r2SCAN predicts that Hf$_{2}$Si$_{8}$TiW [C222] has a near-Fermi-level density of states (DOS, window half-width ≈ 0.4 eV) of 0.285 states/eV per atom. MACE-MPA-0 (machine-learned potential) predicts that ordered Hf$_{0.25}$Ti$_{0.75}$N [P4/mmm] ((100) biaxial strain, ε = -1.5%) has a mean atomic volume of 10.0 Å³/atom. r2SCAN gives osbornite (titanium mononitride) a mean atomic volume of 9.5 Å³/atom. In the lab, TiN (Fm-3m) shows a volume of 9.49 Å³/atom (diffraction). PBEsol gives CGaGeNb [P3m1] an E$_{f}$ of 0.51 eV atom⁻¹. vdW-DF2 gives O3-nickel dioxide (C2/m starting geometry) a mean atomic volume of 10.7 Å³/atom. LDA gives AgInNi$_{2}$ [P$\bar{6}$m2] ((0001) biaxial strain, ε = -1.5%) a near-Fermi-level density of states (DOS, window half-width ≈ 0.4 eV) of 0.737 states/eV per atom. MACE-MPA-0 (machine-learned potential) gives Co$_{4}$LuNi [P$\bar{6}$m2] a K$_{0}$ of 165 GPa. LDA gives Sn2ZnO3 [P4/nmm] (at 0.5 GPa) a calculated energy band gap of 0.00 eV. rSCAN predicts that tellurium (Te) [Pm$\bar{3}$m] ((001) biaxial strain, ε = -1%) has a mean atomic volume of 31.9 Å³/atom. Experimentally, unstrained Te (P3121) has a volume of 33.99 Å³/atom (diffraction). r2SCAN predicts that Rh3Si2 [P-3m1] (-2% biaxial strain in the (0001) plane) has a near-Fermi-level density of states (DOS, window half-width ≈ 0.2 eV) of 0.234 states/eV per atom, a total energy per atom referenced to zero strain of 10.85 meV/atom and a mean in-plane normal stress in the tension-positive convention of -6.008 GPa. PBEsol gives LaRu3Si2 [P6/mmm] (at 12 GPa) (remark: without LO-TO splitting) a maximum zone-center phonon frequency (no LO-TO splitting) of 484 1/cm. LDA gives WS3 [P-421m] (at 1.5 GPa) a calculated direct gap E$_{g}$,dir of 0.596 eV. RPBE gives 19H-silicon carbide (remark: doubtful: it includes the strain energy of another functional's geometry) an E$_{f}$ of -0.22 eV atom⁻¹. As measured, SiC (phase not stated) has a formation enthalpy of -65.3 kJ/mol (298 K). MACE-MPA-0+D3(BJ) (machine-learned potential) gives sodium bismuthate(V) (NaBiO$_{3}$) [R3c] a mean atomic volume of 13.4 Å³/atom. Measurements on NaBiO3 (R-3) find a volume of 14.30 Å³/atom (diffraction). r²SCAN+rVV10 gives L12 NbRu$_{3}$ (under 2.5 GPa) a mean atomic volume of 14.3 Å³/atom. PBE+SOC predicts that BiLa$_{2}$Pd$_{2}$ [P4/mbm] has a near-Fermi-level density of states (DOS, window half-width ≈ 0.2 eV) of 0.659 states/eV per atom. PBE gives Sc3In2N5 [R-3m] a cell length a of 3.264 angstrom, a c-axis lattice parameter of 39.33 angstrom, a crystal density of 5.966 g cm⁻³, a mean NN distance of 2.276 angstrom, a smallest first-neighbour distance of scandium of 2.255 angstrom and a distance from scandium to the furthest atom in its first coordination sphere of 2.288 angstrom. PBE gives L10 NiFe [P4/mmm] (+1% biaxial strain in the (001) plane, other dimensions held) a mean NN distance of 2.539 angstrom, a smallest first-neighbour distance of nickel of 2.539 angstrom and a distance from nickel to the furthest atom in its first coordination sphere of 2.543 angstrom. PBEsol gives Ga$_{2}$In$_{4}$P$_{3}$Sb$_{3}$ [Cm] (biaxially strained by +1.6% in the (001) plane, cell otherwise fixed) a mean NN distance of 2.556 angstrom, a smallest first-neighbour distance of gallium of 2.412 angstrom and a distance from gallium to the furthest atom in its first coordination sphere of 2.694 angstrom. EAM (force field) predicts that L12 Fe3Pt [Pm-3m] has a K$_{0}$ of 159 GPa. Stillinger-Weber (force field) gives CdHgSSe [P3m1] (+1.6% [0001] uniaxial strain) a lowest zone-centre optic mode frequency (negative when imaginary) of 64.46 1/cm. r2SCAN gives ScIn3N4 [Pm] a mean atomic volume of 15.3 Å³/atom. PBEsol predicts that NbO$_{4}$V [I4$_{1}$md] (non-spin-polarized) has a mean atomic volume of 10.6 Å³/atom. PET-OMat-S (machine-learned potential) predicts that a sheet of SSnTe has an average in-plane Young's modulus of the sheet of 24.80 N/m.